{"formula": "rhombohedral BiFe₂O₆Ti", "sg": "R3", "case": "+3% biaxial strain in the (0001) plane", "xc": "PBEsol", "V/N [A^3/atom]": 12}
{"formula": "orthorhombic BCo", "sg": "Pnma", "case": "at 20 GPa", "xc": "r2SCAN", "V/N [A^3/atom]": 7, "experimental value": "BCo (Pnma) at ambient pressure: volume = 7.86 Å³/atom (diffraction)"}
{"formula": "rhombohedral C₃Hf₂NTi₂", "sg": "R3m", "case": "at 6 GPa", "xc": "MACE-MPA-0 (machine-learned potential)", "V/N [A^3/atom]": 11}
{"formula": "tetragonal CeO₂", "sg": "P4₂/mnm", "xc": "PBE+D3(BJ)", "V/N [A^3/atom]": 16, "experimental value": "CeO2 (Fm-3m): volume = 13.19 Å³/atom (295 K, diffraction)"}
{"formula": "orthorhombic Ga₂In₂P₃Sb", "sg": "Amm2", "case": "-1.6% uniaxial strain along [100]", "xc": "r2SCAN", "V/N [A^3/atom]": 25}
{"formula": "orthorhombic CdTe₂Zn", "sg": "Pmc2₁", "xc": "PET-MAD-S 1.6 (machine-learned potential)", "V/N [A^3/atom]": 32}
{"formula": "tetragonal AgCl₆CsKSb", "sg": "P4/nmm", "xc": "PBEsol", "V/N [A^3/atom]": 29}
{"formula": "Ti3AlC2", "sg": "P63/mmc", "xc": "PBEsol", "V/N [A^3/atom]": 12}
{"formula": "Au3Zn", "sg": "Pm-3m", "xc": "PBE", "V/N [A^3/atom]": 17, "experimental value": "Au3Zn (Cmce): volume = 16.26 Å³/atom (diffraction)"}
{"formula": "perovskite KZnF3", "sg": "Pm-3m", "case": "-1.5% uniaxial strain along [001]", "xc": "PBEsol", "V/N [A^3/atom]": 13, "experimental value": "unstrained KZnF3 (Pm-3m): volume = 13.29 Å³/atom (diffraction)"}
{"formula": "tetragonal HNiSnSr", "sg": "P4/nmm", "xc": "PET-OMat-S (machine-learned potential)", "V/N [A^3/atom]": 20}
{"formula": "monoclinic AlCu₂Pt", "sg": "C2/m", "case": "-1% uniaxial strain along [100]", "xc": "PBE", "V/N [A^3/atom]": 14}
{"formula": "α-NaO₂V", "xc": "PBEsol", "remark": "not the ground state", "V/N [A^3/atom]": 10}
{"formula": "monoclinic Mo₅W₃", "sg": "C2", "case": "+2.4% biaxial strain in the (001) plane", "xc": "PBEsol", "V/N [A^3/atom]": 16}
{"formula": "trigonal N₂WZr", "sg": "P3m1", "xc": "SevenNet-0 (machine-learned potential)", "V/N [A^3/atom]": 11}
{"formula": "L10 FePd", "xc": "PBE", "V/N [A^3/atom]": 14}